{"compound": "Ag3AsS4", "space_group": "Pmn2_1", "method": "HSE06 hybrid DFT", "V/N [Å³/atom]": 23, "experimental value": "volume = 22.33 Å³/atom (diffraction)"}
{"compound": "Ta3WCo8", "space_group": "P3m1", "method": "r2SCAN meta-GGA", "density of electronic states g(E) within roughly 0.4 eV on either side of the Fermi level [states/eV per atom]": 1.369}
{"compound": "Ru2AuAl3", "space_group": "P4/mmm", "system": "(110)-oriented surface, 4.3 Å thin film", "method": "r2SCAN meta-GGA", "electron work function [eV]": 4.7}
{"compound": "Cd2HgZn5S8", "space_group": "Cm", "system": "P substituting for S (site 8 of 8), 6.25% P", "method": "HSE06 hybrid DFT", "calculated largest energy gap near the Fermi level [eV]": 1.866, "calculated gap between the highest occupied and lowest unoccupied levels [eV]": 0.000}
{"compound": "Sc4Al3N7", "space_group": "R3m", "system": "C substituting for N (site 2 of 7), 14.3% C", "method": "DFT-LDA", "remark": "doubtful", "net spin magnetic moment per cell [μ_B]": 0.077, "largest on-site spin moment [μ_B]": 0.058}
{"compound": "Co2ZrTi2Ge4", "space_group": "C2/m", "method": "HSE06 hybrid DFT", "remark": "doubtful: it includes the strain energy of another functional's geometry", "ΔH_mix relative to Co2Ti3Ge4 (C2/m) and Co2Zr3Ge4 (C2/m) [meV atom⁻¹]": -27.77}
{"compound": "MgY2Ag5", "space_group": "I4/mmm", "system": "neutral missing Ag atom (VAg) (next to 8 Ag, 4 Mg and 2 Y), 32-atom supercell, referenced to the pure elements", "method": "r²SCAN+D3(BJ)", "remark": "doubtful: it includes the strain energy of another functional's geometry", "E_f [eV]": 1.1}
{"compound": "PtPd8", "space_group": "I4/mmm", "system": "(001)-oriented surface, 5.8 Å thin film", "method": "r2SCAN meta-GGA", "electron work function [eV]": 5.2}
{"compound": "Cu2SnBr6", "space_group": "R-3", "system": "sheet, 3 monolayers", "method": "HISS", "calculated band gap Eg [eV]": 2.2}
{"compound": "LaPd2GaGe", "space_group": "P4/nmm", "system": "(100)-oriented surface, 6.5 Å thin film", "method": "r²SCAN+rVV10", "calculated band gap Eg [eV]": 0.0}
{"compound": "Ba2AgZn4Ge3", "space_group": "P-4m2", "system": "In substitutional on Ag (InAg), 1 of 4 replaced", "method": "r2SCAN meta-GGA", "a-axis length [angstrom]": 4.518, "c-axis length [angstrom]": 10.75, "⟨d⟩ from the doped site to its 4 NNs [angstrom]": 2.675, "volume change per atom [%]": 0.653}
{"compound": "BaZn2AsSb", "space_group": "P4/nmm", "system": "(100)-oriented surface, 4.8 Å thin film", "method": "optB88-vdW", "electron work function [eV]": 4.0}